Calculated properties

ordered Ba0.5Ca0.5NbO3 [Fm-3m] | MACE-MPA-0 (machine-learned potential) (remark: without LO-TO splitting) | top optical phonon: 681 cm⁻¹
FeCo3 [P4/mmm], +2% biaxial strain parallel to (100) | DFT (PBE) | density of states within about 0.2 eV of the Fermi level: 1.065 states/eV per atom | mean Fermi velocity: 3.027 10⁵ m/s | spin polarisation near the Fermi level: -68.17 % | largest spin moment on one atom: 2.637 μB | mean in-plane stress, positive in tension: 6.915 GPa
Co6B2Sn5 [P-62m] | DFT (PBE) | largest spin moment on one atom: 0.000 μB
BiTe [R-3m], +2.25% biaxial strain parallel to (0001) | GFN1-xTB (tight binding) (remark: doubtful: it relaxed to a cell whose proportions differ from the given one's by over 8%) | energy relative to the unstrained cell: 4.928 meV/atom | mean in-plane stress, positive in tension: 1.354 GPa
LiO [P4_2/mmc], cell parameters taken from AgO | MACE-MPA-0 (machine-learned potential) (remark: without LO-TO splitting) | top optical phonon: 309 cm⁻¹ [measured: unstrained LiO (P63/mmc): highest zone-centre phonon = 790 cm⁻¹ (powder, Raman)]
Ag3SiP7 [P2_1/m] | DFT (PBEsol) (remark: doubtful: the gap is so narrow that the bands may be inverted) | hole mass (harmonic mean over directions): 0.551 m_e
NbCr3C4 [C2/m], spin-unpolarized | rev-vdW-DF2 (remark: doubtful: it includes the strain energy of another functional's geometry) | energy relative to the ferromagnetic start: 35.30 meV per Cr atom
half-Heusler MgAuSn [F-43m] | r2SCAN meta-GGA | energy of formation: -0.48 eV per atom